Simulation summary

When ordered GeAs0.5P0.5 [Amm2] (superlattice period 1 + 1) is calculated with SOGGA, the D(E) averaged from about 0.4 eV below to about 0.4 eV above EF is 0.254 states/eV per atom.

When Ga2 O8 P1 V1 [P-4] (superlattice period 2 + 2) is calculated with DSH, the median of the optical transition energies is 14.08 eV.

We ran r2SCAN on B1 C1 W1 [P2/c] (superlattice period 2 + 2) and found that its volume is 9.0 Å3/atom.

When Fe1 Mn1 Ta1 [Imma] is calculated with r2SCAN (remark: doubtful: a missing or small moment may come from starting with too little spin, or none), the E_form is 0.13 eV per atom.

We ran HSE06+D3 on SnSeS [P-3m1] (4 + 4 superlattice) and found that its mass per unit volume is 5.086 g/cm³, its average nearest-neighbor distance ⟨dNN⟩ is 2.628 Å, its cell parameter a is 3.730 Å, its unit-cell edge length c is 24.90 Å, its Se–neighbour distance averaged over the 3 closest atoms is 2.677 Å and its S–neighbour distance averaged over the 3 closest atoms is 2.580 Å.

When Co1 Fe1 Ni1 Pt1 [Pmm2] (superlattice period 1 + 1) is calculated with EAM (force field), the bulk modulus B is 185 GPa.

When Ca1 O6 Sr1 Ti2 [P4/mmm] (superlattice period 2 + 2) is calculated with HSE06, the calculated E_gap is 3.34 eV.

We ran SevenNet-l3i5 (machine-learned potential) on delafossite silver indium oxide and found that its E_form is -1.06 eV per atom.

When Au2 Mn1 Rh1 S4 [P2/c] (superlattice period 2 + 2) is calculated with LDA, the total magnetic moment per atom is 0.26 μB/atom.

We ran SCAN on FeCoNi2 [Pmm2] and found that its total magnetic moment per atom is 1.49 μB/atom.

When Au3GaTe4 [I-42m] is calculated with WC, the D(E) averaged from about 0.4 eV below to about 0.4 eV above EF is 0.487 states/eV per atom.

In experiments on CdTe (wurtzite, P63mc), the band gap is 1.53 eV (nanostructure, micro-photoluminescence). When hexagonal cadmium telluride is calculated with HSE06, the calculated E_gap is 1.55 eV.

We ran MACE-MPA-0 (machine-learned potential) on ordered RhAl0.5In0.5 [P-3m1] (superlattice period 3 + 3) and found that its Hill shear modulus is 61.75 GPa, its VRH Young's modulus is 164.6 GPa, its ν_VRH is 0.333, its longitudinal wave velocity of the polycrystalline aggregate is 5.113 km/s, its vt (polycrystal) is 2.561 km/s and its θD from the mean sound velocity is 344.3 K.

We ran r2SCAN on Co1 Ga3 Mg2 Rh1 [Cm] (superlattice period 1 + 1) (remark: doubtful) and found that its cell parameter a is 9.443 Å and its unit-cell edge length c is 6.811 Å.

Experiment gives NbSe2 (P63/mmc) a bulk modulus of 41 GPa. We ran rev-vdW-DF2 on 3R-NbSe2 [R3m] and found that its bulk modulus B is 44 GPa.

Measurements on W2C (Pbcn) find a = 4.719, b = 6.017, c = 5.181 Å (single crystal, single-crystal X-ray diffraction, on the paper's own axes). Measurements on W2C (hexagonal) find a density of 17.34 g/cm³ (theoretical density). When orthorhombic tungsten semicarbide is calculated with r2SCAN, the cell parameter a is 4.714 Å, the b-axis lattice constant is 6.098 Å, the unit-cell edge length c is 5.217 Å, the mass per unit volume is 16.82 g/cm³, the average nearest-neighbor distance ⟨dNN⟩ is 2.105 Å and the C–neighbour distance averaged over the 6 closest atoms is 2.115 Å.